DFT results

Formula & Symmetry & Case & Method & Remark & Result & expt. \\
\hline
AlCs$_{2}$F$_{8}$Ga & I4/mmm & - & DFT-PBEsol & - & ΔH$_{f}$ -3.1 eV/atom & - \\
Co$_{2}$FeIr$_{6}$ & P$\bar{3}$1m & - & DFT (LDA) & not the ground state & density of electronic states g(E) within roughly 0.4 eV on either side of the Fermi level 1.213 states/eV per atom; electron spin polarization in an energy window around E$_{F}$ -6.40 %; maximum local spin moment 2.388 Bohr magnetons & - \\
Sn2GeSi & Pmm2 & - & DFT (LDA) & - & density of electronic states g(E) within roughly 0.2 eV on either side of the Fermi level 0.038 states/eV per atom; shear modulus (VRH average) 38.44 GPa; isotropic Young's modulus in the Voigt–Reuss–Hill (VRH) scheme 95.04 GPa; Poisson's ratio (Voigt–Reuss–Hill average) 0.236; Vickers hardness H$_{V}$ from an empirical formula 5.804 GPa; longitudinal wave speed c$_{L}$ in a polycrystal 4.577 km s⁻¹ & - \\
AlCaGaIr & R3m & - & LDA (VWN) & - & density of electronic states g(E) within roughly 0.2 eV on either side of the Fermi level 0.397 states/eV per atom; mean Fermi speed 5.428 10⁵ m/s & - \\
Al$_{2}$B$_{4}$Hf$_{3}$ & R32 & - & DFT-PBEsol & - & ΔH$_{f}$ -0.5 eV/atom & - \\
Al$_{6}$BInN$_{8}$ & P3m1 & - & DFT-PBEsol & doubtful & ⟨ε$_{∞}$⟩ 5.131; long-wavelength refractive index n$_{∞}$ averaged over polarisation directions 2.265 & - \\
Cd$_{2}$Mg$_{2}$SSe$_{3}$ & P3m1 & +1% equibiaxial strain in (11$\bar{2}$0) & DFT (r2SCAN) & - & total energy per atom referenced to zero strain 1.251 meV atom⁻¹; average in-plane normal stress (+ tensile, − compressive) 0.756 GPa & - \\
Cl$_{4}$K$_{2}$Te & I4/mmm & - & BEEF-vdW & - & ΔH$_{f}$ -1.5 eV/atom & - \\
CsMg4P3 & P4/mmm & - & PET-OMat-S (machine-learned potential) & - & lowest zone-center optical phonon frequency (negative if imaginary) 34.56 1/cm & - \\
Ag$_{3}$Ba$_{4}$LiP$_{4}$ & Imm2 & - & AM05 & - & hole effective mass m$_{h}$* harmonically averaged over directions 0.145 mₑ & - \\
AlCsH$_{2}$ & Cmcm & - & PET-OMat-S (machine-learned potential) & - & ΔH$_{f}$ -0.2 eV/atom & - \\
HgNa$_{2}$S$_{3}$SeSn & P1 & - & DFT-PBEsol & - & bulk elastic modulus 27 GPa & - \\
Ag$_{2}$Au$_{3}$ & Immm & - & rev-vdW-DF2 & doubtful: it includes the strain energy of another functional's geometry & ΔH$_{f}$ 0.0 eV/atom & - \\
Ga2AlP2Sb & I-4m2 & at 3 GPa & DFT-PBEsol & - & average volume per atom 22 Å³/atom & - \\
AlIn$_{3}$NP$_{3}$ & Cm & - & DFT (r2SCAN) & - & ρ 4.661 g/cc; mean NN distance 2.257 Å; a-axis length 12.84 Å; b 3.949 Å; c lattice constant 6.841 Å; conventional unit-cell parameter β 100.7 ° & - \\
CdCl$_{6}$Cs$_{2}$Sr & Fm$\bar{3}$m & -0.8% equibiaxial strain in (110) & mBEEF & - & average volume per atom 33 Å³/atom & - \\
Ca$_{2}$F$_{3}$H$_{3}$O$_{3}$Zn & Cm & - & DFT (r2SCAN) & doubtful: the cell and its end members may not have kept one structure & ΔH$_{mix}$ relative to CaHOF (R3m) and ZnHOF (R3m) 8.533 meV atom⁻¹ & - \\
AlCu$_{2}$ & I4/mmm & - & hybrid DFT (HSE06) & without LO-TO splitting & ω$_{max}$(Γ) 273 1/cm & - \\
Bi$_{2}$NaO$_{6}$Sc & R3 & - & MACE-MPA-0 (machine-learned potential) & - & shear modulus (VRH average) 42.99 GPa; isotropic Young's modulus in the Voigt–Reuss–Hill (VRH) scheme 112.0 GPa; elastic stiffness c11 175.4 GPa; elastic stiffness c12 85.79 GPa; elastic stiffness c13 59.99 GPa; elastic stiffness c33 117.5 GPa & - \\
Al$_{4}$As$_{3}$BSb$_{2}$ & R3m & under 0.5 GPa pressure & PBE0 & - & calculated VBM–CBM gap 0.5 eV & - \\
Cu3Au-type MnNi$_{3}$ & - & - & WC & - & net magnetic moment μ 1.2 μ_B/atom & saturation moment per atom 1.1 μB (Cu3Au(L1_2) type, ordered, extrapolated to 0 K, highest reported value) \\
InTaF6 & R-3m & - & DFT-PBEsol & - & bulk elastic modulus 17 GPa & - \\
In$_{2}$O$_{4}$Sr & Pnma & - & PBE0 & - & calculated minimum vertical band gap 4.259 eV & band gap 3.8 eV (orthorhombic, powder, UV-vis diffuse reflectance) \\
Au$_{2}$CaIn$_{2}$ & I4/mmm & - & MS2 & - & calculated VBM–CBM gap 0.0 eV & - \\
CHf$_{2}$S & R$\bar{3}$m & - & DFT (LDA) & doubtful & c-axis Drude plasma frequency 1.522 eV; ρλ along the c-axis 82.77 10⁻¹⁶ Ω m² & - \\
Se$_{2}$Sn & Fd$\bar{3}$m & - & rVV10 & - & average volume per atom 28 Å³/atom & Se2Sn (P-3m1): volume 25.64 Å³/atom (diffraction) \\
ClCsO$_{6}$Ti & P312 & -2.4% equibiaxial strain in (0001) & DFT (r2SCAN) & - & out-of-plane strain normal to (0001) 1.170 % & - \\
Sr2AlTaO6 & I4/m & - & hybrid DFT (HSE06) & - & elastic stiffness c33 319.6 GPa; elastic stiffness c44 131.3 GPa; Poisson's ratio (Voigt–Reuss–Hill average) 0.241; longitudinal wave speed c$_{L}$ in a polycrystal 7.131 km s⁻¹; aggregate shear-wave velocity V$_{S}$ 4.166 km s⁻¹; Debye temperature (elastic) 604.7 K & - \\
Fe$_{5}$Pt & Cmmm & - & DFT-PBEsol & - & average volume per atom 12 Å³/atom & - \\
AuGaSe2 & I-42d & - & PET-MAD-S 1.6 (machine-learned potential) & - & average volume per atom 24 Å³/atom & - \\
GaInYZr & P4mm & - & DFT-PBEsol & doubtful & mean Fermi speed 2.923 10⁵ m/s & - \\
PdPtGe & P63mc & - & hybrid DFT (HSE06) & - & density of electronic states g(E) within roughly 0.2 eV on either side of the Fermi level 0.266 states/eV per atom & - \\